Computed values

DFT-HSE06 predicts that Lu$_{2}$B$_{3}$C in Imm2, No. 44 has an average volume per atom of 10 Å3/atom.

r2SCAN+D3(BJ) gives Hf4Au4InGa3 in P-43m (at 3 GPa) an average volume per atom of 20 Å3/atom.

HSE12 predicts that ordered In$_{0.6}$Al$_{0.4}$As$_{0.2}$Sb$_{0.8}$ in R3m, No. 160 has an average volume per atom of 31 Å3/atom.

PET-OMAD-S+D3(BJ) (machine-learned potential) gives trimagnesium dinitride (Mg$_{3}$N$_{2}$) in P6$_{3}$/mmc, No. 194 an average volume per atom of 12 Å3/atom.

DFT-r2SCAN gives TiPtGe in P-6m2 an average volume per atom of 15 Å3/atom.

mBEEF predicts that ordered HgGe$_{0.5}$Si$_{0.5}$Bi$_{2}$ in I$\bar{4}$, No. 82 has an average volume per atom of 34 Å3/atom.

PET-OMAD-S+D3(BJ) (machine-learned potential) predicts that BeCd$_{3}$Se$_{4}$ in P$\bar{4}$3m, No. 215 has an average volume per atom of 24 Å3/atom.

HSE12 gives BaAuAs in P$\bar{6}$m2, No. 187 an average volume per atom of 27 Å3/atom.

DFT-HSE06 predicts that Ba$_{2}$TlSbO$_{6}$ in I4/m, No. 87 has an average volume per atom of 15 Å3/atom.

DFT-r2SCAN gives Ba$_{3}$GeS$_{3}$O$_{2}$ in Cmm2, No. 35 an average volume per atom of 26 Å3/atom.

r2SCAN-L gives NiAs-type aluminium arsenide in P6$_{3}$/mmc, No. 194 ((0001) in-plane biaxial strain of +2.4%) an average volume per atom of 19 Å3/atom. Experimentally, unstrained AlAs (F-43m) has a volume of 22.67 Å³/atom (diffraction).

DFT-PBEsol predicts that Lu$_{2}$ZnIn in I4/mmm, No. 139 has an average volume per atom of 22 Å3/atom.

DFT (LDA) gives LaPdZn2Al in Imm2 an average volume per atom of 19 Å3/atom.

PET-OMat-S+D3(BJ) (machine-learned potential) predicts that SrLi$_{2}$GeS$_{2}$Se$_{2}$ in C2, No. 5 ((001) in-plane biaxial strain of +1%) has an average volume per atom of 22 Å3/atom.

DFT-HSE06 predicts that mercury(II) telluride (HgTe) in P4$_{2}$/mnm, No. 136 has an average volume per atom of 37 Å3/atom. In the lab, HgTe (F-43m) shows a volume of 33.85 Å³/atom (diffraction).

MS2 predicts that Heusler MgPd$_{2}$Sb has an average volume per atom of 17 Å3/atom.

DFT-PBEsol gives KNiF$_{2}$Cl$_{2}$ in P4/mmm, No. 123 an average volume per atom of 18 Å3/atom.

optPBE-vdW gives Sn$_{7}$Ge$_{3}$Si$_{2}$ in P3m1, No. 156 an average volume per atom of 31 Å3/atom.

r2SCAN+D3(BJ)-ATM predicts that LiNbO3-type zinc tin trioxide has an average volume per atom of 11 Å3/atom.

DFT-r2SCAN gives Co2ZnSn in Fm-3m (+2.4% biaxial strain in the (110) plane) an average volume per atom of 14 Å3/atom.

HISS+SOC gives Ta3Ru4Cu in Pmmm (+1.5% uniaxial strain along [001]) an average volume per atom of 15 Å3/atom.

DFT-r2SCAN gives ScPdSi in P$\bar{6}$m2, No. 187 an average volume per atom of 17 Å3/atom.

MACE-MPA-0 (machine-learned potential) predicts that digallium trisulfide (Ga$_{2}$S$_{3}$) in Imm2, No. 44 has an average volume per atom of 23 Å3/atom. Experimentally, Ga2S3 (Cc) has a volume of 21.34 Å³/atom (294 K, diffraction).

SCAN+rVV10 predicts that TaCrSiC3 in P3m1 has an average volume per atom of 12 Å3/atom.

PET-OMat-S (machine-learned potential) gives Na$_{2}$LiSbSe$_{4}$ in I$\bar{4}$, No. 82 an average volume per atom of 29 Å3/atom.

DFT-PBEsol predicts that ordered CdSe$_{0.75}$Te$_{0.25}$ in P3m1, No. 156 has an average volume per atom of 30 Å3/atom.

DFT-HSE06 gives CdHg$_{2}$SeTe$_{2}$ in I$\bar{4}$m2, No. 119 an average volume per atom of 33 Å3/atom.

DFT-PBEsol predicts that PdPtGe in P6$_{3}$mc, No. 186 has an average volume per atom of 16 Å3/atom.

HSE06+D3 gives H$_{2}$As$_{2}$ZrO$_{6}$ in P$\bar{3}$m1, No. 164 an average volume per atom of 14 Å3/atom.

mBEEF predicts that wurtzite beryllium selenide ((11$\bar{2}$0) in-plane biaxial strain of +1.5%) has an average volume per atom of 17 Å3/atom.

MACE-MPA-0 (machine-learned potential) gives AuGeTe$_{4}$ in C2/m, No. 12 ((010) in-plane biaxial strain of +2.4%) an average volume per atom of 29 Å3/atom.

AM05 gives CaRh2GaSi in I4mm an average volume per atom of 17 Å3/atom.